| crystal | symmetry | system | lab value | theory | remark | result |
|---|---|---|---|---|---|---|
| AlGaScN3 | P6_3mc | - | - | LDA | - | calculated widest gap near the Fermi level 2.986 eV; calculated gap between filled and empty levels 2.986 eV |
| zircon-type VScO4 | I4_1/amd | tin substitutional on scandium, 1 in 6 | undoped VScO4 (I41/amd): optical gap 3.49 eV (77 K, lowest band of the luminescence excitation spectrum) | HSE | - | calculated widest gap near the Fermi level 3.192 eV; calculated gap between filled and empty levels 0.882 eV; net spin moment of the cell 1 μB; largest spin moment on one atom 0.183 μB |
| ordered In0.25Al0.75P0.25As0.75 | Pmm2 | zinc substitutional on indium, 1 in 4 | - | DD-RSH-CAM | doubtful: the moment doesn't fit the electron count, so bands are partly filled on this k-mesh | calculated widest gap near the Fermi level 1.428 eV; calculated gap between filled and empty levels 0.000 eV; net spin moment of the cell 0.736 μB; largest spin moment on one atom 0.115 μB |
| Zn2PN3 | Cmc21 | Sn substituting for P, 1 in 6 | undoped Zn2PN3 (Cmc21): band gap 3.7 eV (powder, diffuse reflectance) | GGA-PBEsol | - | calculated widest gap near the Fermi level 2.152 eV; calculated gap between filled and empty levels 0.000 eV |
| MgAs2O6 | P-31m | neutral oxygen vacancy defect, 27-atom cell | - | WC | - | calculated widest gap near the Fermi level 1.776 eV; calculated gap between filled and empty levels 1.776 eV |
| P2WO8 | P-1 | hydrogen substitutional on oxygen (site 4 of 6), 1 in 32 | - | HSEsol | doubtful: a hybrid seldom loses a moment, so this one has probably kept a false state from its start | calculated widest gap near the Fermi level 3.307 eV; calculated gap between filled and empty levels 0.000 eV; net spin moment of the cell 0.000 μB; largest spin moment on one atom 0.132 μB |
| AlB4N5 | Imm2 | - | - | LDA | - | calculated widest gap near the Fermi level 3.216 eV; calculated gap between filled and empty levels 3.216 eV |
| HCuTlSO5 | P2_1/m | neutral oxygen vacancy defect (site 1 of 4), 36-atom cell | - | r2SCAN0 | doubtful: the run may have ended in a false, metastable or unconverged electronic or spin state | calculated widest gap near the Fermi level 2.733 eV; calculated gap between filled and empty levels 2.733 eV |
| BaGe3Se4 | Pm | - | - | TASK | - | calculated widest gap near the Fermi level 1.153 eV; calculated gap between filled and empty levels 1.153 eV |
| PbTl4Te3 | I4/mcm | - | band gap 0.19 eV (tetragonal, single crystal, ellipsometry / UV-vis diffuse reflectance) | r2SCANh | - | calculated widest gap near the Fermi level 0.755 eV; calculated gap between filled and empty levels 0.755 eV |
| CaSeO4 | Cmce | fluorine substitutional on oxygen (site 1 of 3), 1 in 16 | - | HSE | - | calculated widest gap near the Fermi level 3.334 eV; calculated gap between filled and empty levels 2.207 eV; net spin moment of the cell 1 μB; largest spin moment on one atom 0.191 μB |
| Sc2BaO4 | I4_1/amd | - | - | HSE | - | calculated widest gap near the Fermi level 4.851 eV; calculated gap between filled and empty levels 4.851 eV |
| ordered Mg0.25Cd0.75S0.75Te0.25 | Cm | - | - | HISS | - | calculated widest gap near the Fermi level 1.845 eV; calculated gap between filled and empty levels 1.845 eV |
| GdVO4 | I41/amd | - | - | DSH | - | calculated widest gap near the Fermi level 5.766 eV; calculated gap between filled and empty levels 5.766 eV; largest spin moment on one atom 6.988 μB |
| MgHg2ZnS4 | R3m | Au substituting for Zn, 1 in 4 | - | r2SCAN+rVV10 | doubtful: the moment doesn't fit the electron count, so bands are partly filled on this k-mesh | calculated widest gap near the Fermi level 0.699 eV; calculated gap between filled and empty levels 0.000 eV |
| ordered SnPtS3.5Te0.5 | Cm | - | - | evGW0@r2SCAN | - | calculated widest gap near the Fermi level 1.447 eV; calculated gap between filled and empty levels 1.447 eV |